Formula; Symmetry; System; Method; Remark; Result; experiment
ordered In0.5Ga0.5N; No. 166; -; PBEsol; -; "unit cell dimension a 3.138 Å; c 15.46 Å; crystallographic density D_x 8.031 g/cm^3; nearest-neighbor distance averaged over all atoms 2.189 Å; minimum distance from Ga to its nearest neighbors 2.153 Å; maximum distance from Ga to its first-shell neighbors 2.153 Å"; -
AlB2-type yttrium diboride; -; -; r2SCAN+rVV10; -; D(E) averaged from about 0.4 eV below to about 0.4 eV above E_F 0.291 states/eV per atom; -
BaAu2; No. 191; +0.5% biaxial strain in the (10-10) plane; MACE-MPA-0 (machine-learned potential); -; volume per atom 30 Å^3/atom; unstrained BaAu2 (P6/mmm): volume = 27.44 Å³/atom (diffraction)
tetragonal PTO; -; +0.8% biaxial strain in the (001) plane; optB88-vdW; -; "E_strain 0.766 meV atom⁻¹; average in-plane stress (tensile positive) 1.417 GPa"; -
ordered Ga0.25Al0.75P0.5As0.5; No. 115; -; WC; -; volume per atom 22 Å^3/atom; -
TiAgAl2; No. 156; -; PW91; -; "D(E) averaged from about 0.2 eV below to about 0.2 eV above E_F 0.918 states/eV per atom; ⟨v_F⟩ 2.374 10⁵ m/s"; -
thallium bismuth sulfide (TlBiS2); No. 166; -; PBEsol; without LO-TO splitting; maximum zone-center phonon frequency (no LO-TO splitting) 237 1/cm; -
zinc blende cadmium selenide; -; at 4.5 GPa; PBEsol; -; "lattice thermal conductivity (κ_xx + κ_yy + κ_zz)/3 at 300 K 2.936 W/m-K; average κ_L at 300 K (isotopically pure) 2.979 W/m-K"; CdSe (wurtzite, P63mc) at ambient pressure: thermal conductivity = 6.2 W/(m K) (single crystal)